Calculated properties

TaNbRu3 (Cmcm) / MS-PBEl / average volume per atom 16 Å3/atom
ordered AgIn₀.₅Al₀.₅SSe (C2) / r2SCAN / average volume per atom 24 Å3/atom
KTaO3 (R-3) / PET-OMat-S (machine-learned potential) / average volume per atom 16 Å3/atom [experimental value: KTaO3 (Pm-3m): volume = 12.69 Å³/atom (298 K, diffraction)]
CdI2-type silicon(IV) sulfide, pressure: 4.5 GPa / r2SCAN+D4 / average volume per atom 17 Å3/atom [experimental value: SiS2 (I-42d) at ambient pressure: volume = 21.34 Å³/atom (diffraction)]
ZrNb₂Te₆ (P3̄1m) / optB88-vdW / average volume per atom 28 Å3/atom
Na₂ScO₆Cl (R3̄) / r2SCAN / average volume per atom 10 Å3/atom
TaNbV₃ (Cm), pressure: 3 GPa / PBEsol / average volume per atom 15 Å3/atom
Sb₂Ti₄O₁₁ (C2/m) / PBEsol / average volume per atom 12 Å3/atom
Mg4Pt3AuGa2 (C2), +1% biaxial strain in the (001) plane / HSE12s / average volume per atom 18 Å3/atom
KRb₂Cu₃P₂ (R3̄m) / PBEsol / average volume per atom 24 Å3/atom
HfTi₂IrAu₂Al₃ (Amm2) / optB88-vdW / average volume per atom 17 Å3/atom
Ba₂ZrNbO₆ (Fm3̄m), pressure: 4 GPa / r2SCAN / average volume per atom 14 Å3/atom
AlIn2BNP3 (Cm) / PBEsol / average volume per atom 18 Å3/atom
ordered In₀.₅Ga₀.₅Se₀.₅Te₀.₅ (P3m1) / vdW-DF3-opt1 / average volume per atom 30 Å3/atom
ordered AuTe₀.₅S₀.₅ (Cmc2₁) / PBEsol / average volume per atom 24 Å3/atom
hafnium(IV) oxide (P4₂/nmc) / r2SCAN (remark: doubtful) / average volume per atom 11 Å3/atom [experimental value: HfO2 (P21/c): volume = 11.53 Å³/atom (diffraction)]